Simulation summary

When HfTiGaSi₂ (No. 8) is calculated with BEEF-vdW, the volume is 16.1 Å³/atom. When zinc telluride (No. 21) is calculated with SevenNet-l3i5 (machine-learned potential), the volume is 26.6 Å³/atom. As measured, ZnTe (F-43m) has a volume of 28.22 Å³/atom (diffraction). We ran MACE-MPA-0 (machine-learned potential) on Cr₃Sn (No. 223) and found that its volume is 13.8 Å³/atom. We ran PET-OMat-S (machine-learned potential) on Mg₂B (No. 164) and found that its volume is 15.9 Å³/atom. When strontium carbonate (No. 11) is calculated with SevenNet-l3i5 (machine-learned potential), the volume is 14.0 Å³/atom. Experimentally, SrCO3 (Pnma) has a volume of 12.84 Å³/atom (diffraction). We ran MACE-MPA-0+D3(BJ) (machine-learned potential) on Mo₂S₂SeTe (No. 8) and found that its volume is 20.3 Å³/atom. We ran MACE-MPA-0 (machine-learned potential) on Ca₄IrRh₂PtSi₄ (No. 6) and found that its volume is 20.1 Å³/atom. We ran r2SCAN on Sr₂Pb (No. 62) and found that its volume is 39.1 Å³/atom. When it is measured, the volume is 38.47 Å³/atom (diffraction). We ran MEAM (force field) on TiNi₈ (No. 139) and found that its volume is 11.2 Å³/atom. We ran PBEsol on L12 TaRh3 (Pm-3m) and found that its volume is 14.2 Å³/atom. Measurements on it find a volume of 14.38 Å³/atom (diffraction). When PbMnBr₄ (No. 10) is calculated with rVV10, the volume is 31.0 Å³/atom. When Zr₃C (No. 166) is calculated with PET-MAD-S 1.6 (machine-learned potential), the volume is 19.1 Å³/atom. We ran MACE-MPA-0 (machine-learned potential) on SrSnZnSb2 (Cmc21) and found that its volume is 29.9 Å³/atom. When Cr₈N (No. 136) is calculated with r2SCAN, the volume is 10.8 Å³/atom. We ran r2SCAN on BaAgF₆ (No. 12) and found that its volume is 14.9 Å³/atom. When Cs₂PbCl₂IBr (No. 42) is calculated with BEEF-vdW, the volume is 46.0 Å³/atom. We ran r2SCAN on Ba2Sr2SnS5 (Cm) and found that its volume is 29.5 Å³/atom. When Hf₂PSe₂ (No. 166) is calculated with LDA, the volume is 20.7 Å³/atom. We ran r2SCAN on SrCu₂O₂ (No. 141) and found that its volume is 14.7 Å³/atom. When HfZr₃Pt₄Ga₂Bi₂ (No. 5) is calculated with PET-OMAD-S (machine-learned potential), the volume is 20.9 Å³/atom. When NiPtAl₄ (No. 123) is calculated with r2SCAN, the volume is 16.0 Å³/atom. When NbPt₃Al₂ (No. 123) is calculated with r2SCAN, the volume is 14.9 Å³/atom. We ran SevenNet-0 (machine-learned potential) on hafnium nitride (No. 194) and found that its volume is 11.7 Å³/atom. In experiments on HfN (Fm-3m), the volume is 11.53 Å³/atom (diffraction). When KScO₂ (No. 194) is calculated with r2SCAN, the volume is 13.6 Å³/atom. We ran PBEsol on Zr₃TiNb₂Sn₂Pb (No. 38) and found that its volume is 20.8 Å³/atom. When TiPtGa (No. 194) is calculated with r2SCAN, the volume is 15.2 Å³/atom. When MgYZn (No. 189) is calculated with r2SCAN, the volume is 22.6 Å³/atom. When Zn4Se2TeS (Pm) is calculated with PBEsol, the volume is 22.9 Å³/atom. When BaCaSr₂Cd₄ (No. 6) is calculated with HSE06, the volume is 39.2 Å³/atom. We ran r2SCAN+D4 on Ag₄Al (No. 87) and found that its volume is 16.6 Å³/atom. We ran PBEsol on Cs₃RbBr₄F₄ (No. 38) and found that its volume is 29.1 Å³/atom. When Hf5S6Se4 (C2/m) is calculated with rVV10, the volume is 24.1 Å³/atom.